With DFT-r2SCAN, we obtain for Tl2SrMoO5 (thallium strontium molybdenum oxide) (space group I4mm) a mean atomic volume of 18 A^3/atom.
Experimentally, Cs2LiAl3F12 (R-3m) has a volume of 13.71 Å³/atom (diffraction). Calculations on Cs2LiAl3F12 (cesium lithium aluminum fluoride) (space group R-3m) with DFT-r2SCAN yield a mean atomic volume of 14 A^3/atom.
Measurements on ZrSnF6 (phase not stated) find a density of 4.21 g/cm³ (298 K). Calculations on ZrSnF6 (zirconium tin fluoride) (space group R-3) with DFT-r2SCAN yield a density ρ of 3.30 g/cm3, a ΔE vs. competing phases of 82 meV per atom and a cohesive energy (E_coh) of 5.13 eV/atom.
Calculations on Rb2AuSb (space group Cmcm) with DFT-PBE yield a density ρ of 5.16 g/cm3 and a cohesive energy (E_coh) of 2.32 eV/atom.
Calculations on K3ZnH5 (potassium zinc hydride) (space group I4/mcm) with DFT-r2SCAN yield an ε∞ (r2SCAN) of 2.86.
Calculations on KNaZnGe (space group Pmmn) with r²SCAN+rVV10 yield a mean atomic volume of 27 A^3/atom.
With DFT-HSE06, we obtain for K3Cu3MnF12 (potassium copper manganese fluoride) (space group C2/c) a calculated smallest direct band-gap energy Eg,dir of 3.82 eV and a density ρ of 3.66 g/cm3.
As measured, ScAg4 (I4/m) has a volume of 17.58 Å³/atom (diffraction). Calculations on intermetallic ScAg4 (space group I4/m) with DFT-PBE yield a mean atomic volume of 18 A^3/atom.
Calculations on CuMnO5P (space group C2/c) with r²SCANh yield a calculated smallest direct band-gap energy Eg,dir of 1.56 eV and a density ρ of 4.41 g/cm3.
With r²SCAN+rVV10, we obtain for Hg2O (space group P2/c) a mean atomic volume of 18 A^3/atom.
With DFT-r2SCAN, we obtain for intermetallic CaMg2Ni9 (space group R-3m) a magnetization M of 0.3 μ_B/atom.
Calculations on NbSeCl (space group R3m) with DFT-PBE yield a density ρ of 4.76 g/cm3, a ΔE vs. competing phases of 9 meV per atom and a cohesive energy (E_coh) of 4.80 eV/atom.
Calculations on K2CuTaSe4 (space group Fddd) with DFT-HSE06 yield a calculated smallest direct band-gap energy Eg,dir of 2.69 eV, a density ρ of 4.37 g/cm3 and a ΔE vs. competing phases of 13 meV per atom.
When Mn0.5Cr0.5O2 (alloy, orthorhombically distorted rutile, CaCl2 type, Pnnm) is measured, the saturation moment per atom is 0.107 μB. Calculations on manganese chromate (MnCrO4) (space group P-1) with r²SCAN+U (remark: the magnetic order is undecided) yield a magnetization M of 0.8 μ_B/atom.
Calculations on TlPt2Se3 (thallium platinum selenide) (space group P-3m1) with r²SCAN+rVV10 yield a shear elastic modulus of 24 GPa and a modulus of elasticity of 60 GPa.
With DFT-HSE06, we obtain for SrBeAs2 (strontium beryllium arsenide) (space group Imm2) a calculated smallest direct band-gap energy Eg,dir of 0.63 eV.
With DFT-PBE, we obtain for BaFeNiAs2 (barium iron nickel arsenide) (space group I-4m2) a magnetization M of 0.0 μ_B/atom.
Calculations on BeFeF4 (beryllium iron fluoride) (space group Cmcm) with r²SCAN+U yield a ΔEf of -3.0 eV/atom.
With a study of an altermagnet's splitting in HSE06 (with r²SCAN+rVV10's k-mesh correction), we obtain for MgMn2Te3 (space group P63/mcm) (remark: from a coarse k-mesh) an average altermagnetic spin splitting (HSE06) of 0.128 eV.
With DFT-PBE, we obtain for CeFe2P2 (space group I4/mmm) a density ρ of 7.03 g/cm3, a cohesive energy (E_coh) of 5.25 eV/atom and a DOS(EF) of 0.68 per eV per atom.
Calculations on InThSe3 (indium thorium selenide) (space group P-3m1) with r²SCAN+rVV10 yield a mean atomic volume of 32 A^3/atom.
Calculations on Cd2AuGaO4 (space group P-3m1) with DFT-r2SCAN yield a magnetization M of 0.0 μ_B/atom.
Calculations on NaSbO2 (space group Pca21) with DFT-PBE yield a mean atomic volume of 21 A^3/atom.
With DFT-PBE, we obtain for MoSi2 (space group Cccm) a magnetization M of 0.0 μ_B/atom.
Calculations on AsClF8 (space group C2/c) with r²SCAN+D4 yield a mean atomic volume of 14 A^3/atom.
With DFT-HSE06, we obtain for AuBrCs2O (space group C222_1) a calculated band gap of 2.8 eV.
Calculations on B2Be2O5 (space group Ima2) with DD-r²SCANH yield a DD-r²SCANH direct–fundamental gap difference Eg,dir − Eg of 0.30 eV.
With HSE06+D3, we obtain for ClCuHgS (space group Pmma) a ΔEf of -0.5 eV/atom.
With PBEsol+DMFT at 600 K with U = 6.6 eV, paramagnetic, we obtain for MnAl2O4 spinel (space group Fd-3m) (u: 6.6, double counting: following, kelvin: 600) a band gap of the paramagnetic state from DMFT of 4.9 eV, a maximum persistent local magnetic moment along one axis in the paramagnetic state (DMFT) of 4.8 Bohr magnetons and a largest equal-time local moment ⟨m_z²⟩^(1/2) from dynamical mean-field theory (DMFT) of 4.84 Bohr magnetons.
With r²SCAN+rVV10, we obtain for B2BeCa2O6 (space group C2) a density ρ of 2.67 g/cm3, a ΔE vs. competing phases of 78 meV per atom and a cohesive energy (E_coh) of 6.47 eV/atom.
Calculations on KThI4 (potassium thorium iodide) (space group C2/c) with DFT-HSE06 yield a calculated band gap of 0.0 eV.
Calculations on ordered Zr0.5Ti0.5Te2 (space group C2/m) with r²SCAN+rVV10 yield a magnetization M of 0.0 μ_B/atom.